Calculated properties

Ni₂In₃ (P3̄m1, No. 164), -2.4% uniaxial strain parallel to [0001] / SG4 / cell volume per atom: 17.2 Å³/atom [lab value: unstrained Ni2In3 (P-3m1): volume 17.65 Å³/atom (diffraction)]
NiCo₂Sn₂ (Pmma, No. 51), with the lattice vectors of NiCo₂Ge₂ / LDA / DOS within ~0.2 eV of EF: 0.696 states/eV per atom / maximum local spin moment: 0.000 μ_B
ordered ZrSnS₃.₅Se₀.₅ (Cm, No. 8) / GGA-PBEsol (remark: doubtful: the gap is so narrow that the bands may be inverted) / electron band mass: 0.52 m₀
IrCoSi (P4/nmm) / PBEsol+DMFT / calculated band-gap energy: 0.00 eV
SrPtIn (Pnma) / vdW-DF-cx / cell volume per atom: 24.0 Å³/atom
Na2BaSrB2O6 (C2/m), C2/m order with 60% unlike pairs / SevenNet-l3i5 (machine-learned potential) / cell volume per atom: 13.4 Å³/atom
TeSe (P6₃mc, No. 186) / HSE / DOS within ~0.2 eV of EF: 0.186 states/eV per atom / average band velocity magnitude at EF: 2.131 10⁵ m/s
ordered GaTe₀.₅S₀.₅ (R3m, No. 160) / GW (G₀W₀@r²SCAN) / calculated direct band gap: 1.640 eV